## Zr3Ni4As2Sb2 [I-42m]
r2SCAN0 results
calculated band gap E$_{g}$: 1.39 eV

## NiC$_{4}$N$_{2}$H$_{8}$O$_{4}$ [C2/m]
DFT-HSE06 results
calculated band gap E$_{g}$: 3.47 eV

## Ba2Cu3O5 [Immm], (010) surface, 5.9 Å film
DFT-HSE06 results
calculated band gap E$_{g}$: 0.00 eV

## MgLa$_{3}$Al$_{2}$ [P$\bar{3}$m1], (10$\bar{1}$0) surface, 9.3 Å thin film
SOGGA results
calculated band gap E$_{g}$: 0.00 eV

## heterogenite (HCoO$_{2}$) [R$\bar{3}$m], (11$\bar{2}$0) surface, 11.4 Å thin film
HISS results
calculated band gap E$_{g}$: 3.49 eV

## Hf$_{2}$TaS$_{4}$Se$_{2}$ [C2/m], ultrathin sheet, 1L
HSE06+D3(BJ) results
calculated band gap E$_{g}$: 0.00 eV

## Y5TeSe5 [C2/m], (010) surface, 8.6 Å film
DFT-HSE06 results
calculated band gap E$_{g}$: 0.00 eV

## triclinic CaGe$_{2}$O$_{5}$
DSH results
calculated band gap E$_{g}$: 6.01 eV

## Al$_{2}$V$_{2}$O$_{7}$ [C2/c], (001) surface, 14.5 Å thin film
DFT-HSE06 results
calculated band gap E$_{g}$: 1.72 eV

## ZnAs2 [P43212], (001) surface, 9.7 Å film
HSEsol results
calculated band gap E$_{g}$: 1.73 eV
expt.: bulk ZnAs2 (P21/c): band gap 0.9 eV (298 K)

## YNbN$_{2}$O [Pmc2$_{1}$], (010) surface, 6.2 Å thin film
DFT-HSE06 results
calculated band gap E$_{g}$: 2.47 eV

## ErFe2B2 [I4/mmm], (100) surface, 3.6 Å film
TM results
calculated band gap E$_{g}$: 0.00 eV

## alpha-quartz GeO2 [P3121]
AM05 results
calculated band gap E$_{g}$: 3.47 eV
expt.: band gap 6.6 eV (hexagonal, quartz type)

## InAlS2 [I4/mcm], (100) surface, 3.9 Å film
SCAN+rVV10 results
calculated band gap E$_{g}$: 0.50 eV

## Ag$_{4}$In$_{4}$TeSe$_{7}$ [P1]
DFT-HSE06 results
calculated band gap E$_{g}$: 0.56 eV

## Ba$_{2}$GeO$_{4}$ [I4/mmm]
HSEsol results
calculated band gap E$_{g}$: 4.12 eV

## Pd$_{8}$SbP$_{2}$ [C2/m]
DFT-HSE06 results
calculated band gap E$_{g}$: 0.00 eV

## CaAg$_{2}$Se$_{2}$ [P$\bar{3}$m1], (11$\bar{2}$0) surface, 4.3 Å thin film
DFT-PBEsol results
calculated band gap E$_{g}$: 1.32 eV

## Ca$_{2}$CdO$_{3}$ [Immm], (001) surface, 5.0 Å thin film
HISS results
calculated band gap E$_{g}$: 2.30 eV

## Ca$_{2}$CrN$_{3}$ [P$\bar{1}$]
TASK results
calculated band gap E$_{g}$: 1.16 eV

## Rh2Ga2Ge [P-3m1], (10-10) surface, 10.7 Å film
AM05 results
calculated band gap E$_{g}$: 0.00 eV

## Pb$_{2}$SeTe [Pmn2$_{1}$], (100) surface, 4.5 Å thin film
GW (G0W0@r2SCAN) results
calculated band gap E$_{g}$: 2.37 eV
expt.: bulk PbSe0.5Te0.5 (alloy, Fm-3m): band gap 0.3 eV (300 K, optical gap)

## MnCaCl4 [P2/m, no. 10], sheet, 1-layer slab
DFT-HSE06 results
calculated band gap E$_{g}$: 5.14 eV

## SmOF [Pnma], (010) surface, 3.7 Å thin film
DFT-r2SCAN results
calculated band gap E$_{g}$: 1.00 eV